First-principles data

Crystal  Symmetry  measured  Theory  Volume per atom [Å^3/atom]
beta-FeP4  C2/c  volume = 14.55 Å³/atom (diffraction)  GGA-PBEsol  14.3
Ti2SiGe  C2/m, #12  -  PET-MAD-S 1.6 (machine-learned potential)  15.2
Zn5S3Te2  C2  -  PET-OMat-S+D3(BJ) (machine-learned potential)  22.6
Cd4ZnHgTe6  Pm, #6  -  GGA-PBEsol  33.3